First-principles data

1. TaMoS4 in P-6m2, No. 187: rev-vdW-DF2 bulk modulus 62 GPa
2. Sb4Te3Se3 in Cm, No. 8, (001) in-plane biaxial strain of -0.75%: LDA lattice constant a 19.27 Å, lattice constant b 4.098 Å, lattice constant c 7.163 Å, density 6.554 g/cm³, mean distance to the nearest neighbour 2.867 Å, shortest distance from Te to its first shell of neighbours 2.955 Å
3. MoFe2B4 in Immm, No. 71: PET-OMat-S (machine-learned potential) volume 8 Å³ per atom; vs measured: volume 8.47 Å³/atom (diffraction)
4. zinc-blende aluminium arsenide in F-43m, No. 216, (001) in-plane biaxial strain of -4.5%: r²SCAN theoretical band gap 1.4 eV; vs measured: unstrained AlAs (zincblende, F-43m): band gap 2.13 eV (300 K, indirect)
5. FeMn2Ni in P4/mmm, No. 123: MACE-MPA-0 (machine-learned potential) shear modulus (Hill average) 96.04 GPa, Young's modulus (Hill average) 223.9 GPa, elastic constant C11 177.2 GPa, elastic constant C12 43.79 GPa, elastic constant C13 91.70 GPa, elastic constant C33 227.6 GPa
6. α-quartz GeO2 in P3221: GGA-PBEsol lowest optical phonon at the zone centre (negative if imaginary) 120.3 cm⁻¹, mean electronic relative permittivity 3.176, long-wavelength refractive index (mean over directions) 1.782, birefringence (extraordinary less ordinary index) 0.031; vs measured: refractive index 1.735 (quartz), size of the birefringence 0.04 (hexagonal); GeO2 (P42/mnm): electronic permittivity 4.1 (in the basal plane)
7. Heusler ZrCu2Al in Fm-3m: LDA (remark: doubtful: it includes the strain energy of another functional's geometry) formation energy -0.4 eV per atom
8. K2TaSbO6 in Fm-3m, No. 225, at p = 9 GPa: MACE-MPA-0 (machine-learned potential) volume 12 Å³ per atom
9. Ge2SiC in Pmm2, No. 25, at p = 12 GPa: GGA-PBE theoretical band gap 0.0 eV
10. potassium hexafluoroplatinate in P-3m1, No. 164: r²SCAN (remark: doubtful) electron effective mass 3.08 electron masses
11. SiGeC2 in P-6m2, No. 187: HSE06 theoretical band gap 2.0 eV
12. Tl2Cu2SnS4 in Ibam, -1.2% biaxial strain in the (100) plane: GGA-PBEsol lattice constant a 5.288 Å, lattice constant b 11.18 Å, lattice constant c 13.20 Å, density 6.665 g/cm³, mean distance to the nearest neighbour 2.500 Å, shortest distance from S to its first shell of neighbours 2.270 Å; vs measured: Tl2Cu2SnS4 (Ibam): a = 5.379, b = 11.268, c = 13.413 Å (175 K, diffraction, on the paper's own axes)